| compound | space group | system | method | remark | result | observed |
|---|---|---|---|---|---|---|
| Magnéli phase V5O9 | - | - | BEEF-vdW | - | volume 10.3 Å³ per atom | volume = 10.09 Å³/atom (diffraction) |
| zinc-blende AlP | - | - | r2SCAN0 | - | Debye temperature 578 K | Debye temperature = 687 K (300 K) |
| Gd-211 (BaGd2CuO5) | - | - | BLYP | - | formation energy -2.75 eV per atom | - |
| HfAg | P4/nmm | - | OFR2 | - | lattice constant a 3.399 Å; lattice constant c 6.537 Å | - |
| Ba3MgNb2O9 | P-3m1 | - | LDA | - | lattice constant a 5.696 Å; lattice constant c 6.992 Å | a = 5.775, c = 7.088 Å (1:2 ordered hexagonal perovskite) |
| hcp Cd | P63/mmc | - | r2SCAN | - | volume 22.0 Å³ per atom | volume = 21.59 Å³/atom (diffraction) |
| weissbergite (TlSbS2) | P-1 | on the r2SCAN+rVV10 structure | HISS | - | theoretical least direct gap 2.10 eV | smallest direct gap = 1.69 eV (300 K, reflectivity) |
| Heusler Ni2TiGa | Fm-3m | - | optB86b-vdW | - | formation energy -0.56 eV per atom | formation enthalpy = -170 kJ/mol (298 K, direct reaction calorimetry) |
| RuIn3 | P4_2/mnm | - | B3LYP | - | theoretical least direct gap 1.33 eV | - |
| carobbiite (KF) | - | - | MS2 | - | formation energy -2.69 eV per atom | formation enthalpy = -576.27 kJ/mol (298 K) |
| filled skutterudite CeOs4P12 | - | - | r2SCAN+D3 | - | formation energy -0.75 eV per atom | - |
| LiSrAlF6 (LiSAF) | - | - | vdW-DF-cx | - | theoretical band gap 7.64 eV | optical gap = 10.4 eV (optical absorption edge) |
| K3CdB5O10 | P2_1/c | on the r2SCAN structure | G₀W₀@HSE06 | - | theoretical band gap 7.58 eV | - |
| SnP2S6 | R3 | - | r2SCAN+D4 | - | formation energy -0.37 eV per atom | - |
| sphalerite-type CuF | - | - | LDA | - | volume 12.7 Å³ per atom | - |
| honeycomb Li2IrO3 | - | - | r2SCAN+rVV10 | without LO-TO splitting | highest zone-center phonon 631 cm⁻¹ | highest zone-centre phonon = 640 cm⁻¹ (powder, micro-Raman) |
| BaLa2In2Se7 | Pbam | - | LAK | - | volume 29.5 Å³ per atom | - |
| tetragonal GeO2 | - | on the r2SCAN structure | AFQMC | in a supercell of 12 atoms, carried to the infinite crystal by the RPA | volume 9.3 Å³ per atom | volume = 9.23 Å³/atom (diffraction) |
| La3Se4 | I-43d | - | vdW-DF2 | - | longitudinal speed of sound 3.44 km/s; transverse speed of sound 1.45 km/s; Debye temperature 157 K | Debye temperature = 195 K (calorimetric) |
| Sr(NO3)2 | Pa-3 | - | revPBE+D3 | - | isotropic shear modulus 11.0 GPa; isotropic Young's modulus 29.4 GPa; isotropic Poisson's ratio 0.333; elastic constant C11 38.6 GPa; elastic constant C12 24.9 GPa; elastic constant C13 24.9 GPa | shear modulus = 11.5 GPa (293 K, Hill average of single-crystal elastic constants), Young's modulus = 36 GPa (298 K, Hill average of single-crystal elastic constants), Poisson's ratio = 0.302 (298 K, Hill average of single-crystal elastic constants), C11 = 42.55 GPa (293 K, ultrasonic), C12 = 29.21 GPa (cubic, single crystal, 293 K) |
| MnSn2 | I4/mcm | - | r2SCAN | - | lattice constant a 6.740 Å; lattice constant c 5.605 Å | a = 6.659 Å (CuAl2 (C16) type, X-ray diffraction) |
| high-temperature Ru2Ge3 | - | - | r2SCAN | - | lattice constant a 5.736 Å; lattice constant c 9.278 Å | a = 5.67, c = 9.184 Å (diffraction) |
| IrGe | Pnma | - | PBE+D3 | - | formation energy -0.33 eV per atom | formation enthalpy = -66.2 kJ/mol, or -0.343 eV per atom (by direct synthesis calorimetry) |
| BaDy2CuO5 | Pnma | - | r2SCAN+U | - | lattice constant a 12.157 Å; lattice constant b 5.659 Å; lattice constant c 7.138 Å | a = 12.248, b = 5.66, c = 7.173 Å (diffraction, on the paper's own axes) |